Calculated properties

strontium orthosilicate (I4/mmm) | vdW-DF-C09 | formation energy per atom: -3.17 eV per atom; vs lab value: Sr2SiO4 (phase not stated): formation enthalpy -2304.5 kJ/mol, or -3.4121 eV/atom (298 K)
SrY2S3 (P-3m1), P-3m1 order with 33% unlike pairs | MACE-MPA-0 (machine-learned potential) | cell volume per atom: 23.1 Å3/atom
paraguanajuatite (bismuth selenide) | HSE06+D3 | cell volume per atom: 29.1 Å3/atom; vs lab value: volume 28.38 Å³/atom (diffraction)
SnCuRhTi (F-43m) | GGA-PBEsol (remark: without LO-TO splitting) | highest Γ-point phonon frequency: 208 cm-1
C3S8 (P-1), at 2 GPa | r2SCAN+D3(BJ) | cell volume per atom: 18.4 Å3/atom; vs lab value: C3S8 (P-1) at ambient pressure: volume 20.98 Å³/atom (diffraction)
BiNi9Sb2O3 (P-3m1) | GGA-PBEsol | electronic DOS in a window of about ±0.4 eV centered on the Fermi energy: 0.781 states/eV per atom
Fe3CrNb2 (P6_3/mmc), +1.2% uniaxial strain along [0001] | GGA-PBEsol | magnetic moment: 0.30 Bohr magnetons per atom
Cs3NbO8 (I-42m), on the lattice of Rb3NbO8 | GW (G0W0@HSE06) | calculated smallest direct gap: 6.281 eV
Nb2Hf2B3 (C2/m), +2% biaxial strain in the (001) plane | r²SCAN | first-shell B bond distance (max.): 2.468 angstrom | out-of-plane strain normal to (001): -1.419 %
GaCo3C (Pm-3m) | HSE | formation energy per atom: 0.27 eV per atom
GeSiO4 (I4_1md), -1.5% biaxial strain in the (001) plane | GGA-PBEsol | calculated smallest direct gap: 3.200 eV
MnMg6As2 (P-62m) | GGA-PBEsol | electronic DOS in a window of about ±0.2 eV centered on the Fermi energy: 0.601 states/eV per atom | spin polarization P close to the Fermi level: -50.04 % | largest local spin magnetic moment μ_spin: 3.399 μB | magnetocrystalline anisotropy energy E_MCA (positive favors an easy axis): 0.003 meV atom⁻¹ | magnetocrystalline anisotropy constant K (K > 0 for an easy axis): 0.026 MJ/m³ | orbital magnetic moment of the most magnetic element: 0.033 μB
Ti5Co2 (C2/c) | HSE12s | calculated band gap: 0.00 eV
C4H6N6O3 (C2/c) | PBE0 | calculated band gap: 4.20 eV
In2ScKBr6 (R3), at 3 GPa | HSE | calculated smallest direct gap: 3.314 eV
SnPtCo2Ge (Amm2), at 6 GPa | r²SCAN | magnetic moment: 0.00 Bohr magnetons per atom
LiGaSTe (Cc) | WC | electron band mass: 0.26 m₀
C6H2Cl2O4 (P2_1/c) | TASK | electron band mass: 3.54 m₀
CHF3 (P63), at 3 GPa | HSE06+D3 | cell volume per atom: 10.0 Å3/atom
beta-GaSe (P63/mmc), +0.5% uniaxial strain along [0001] | r2SCAN+D3(BJ) | calculated smallest direct gap: 1.480 eV; vs lab value: unstrained GaSe (P63/mmc): smallest direct gap 1.97 eV (powder, diffuse reflectance)
SnCo4 (R-3m) | GGA-PBEsol | crystal density: 9.131 g/cc | mean nearest-neighbour (NN) spacing: 2.460 angstrom | lattice constant a: 2.760 angstrom | first-shell ⟨d⟩ at the Co site: 2.576 angstrom
Sn3Cl2Br4 (P-3m1) | r2SCAN+rVV10 | harmonic average of the effective mass of holes over crystal directions: 1.503 m₀ | median energy of optical transitions: 5.418 eV
ZnSr3 (P4/mmm), +2% biaxial strain in the (001) plane | AM05 | calculated band gap: 0.00 eV
Ga7Ti (Fm-3m) | r²SCAN | lattice constant a: 8.094 angstrom | crystal density: 6.714 g/cc | mean nearest-neighbour (NN) spacing: 2.861 angstrom | shortest center-to-vertex distance in the Ga coordination polyhedron: 2.861 angstrom | first-shell Ga bond distance (max.): 2.861 angstrom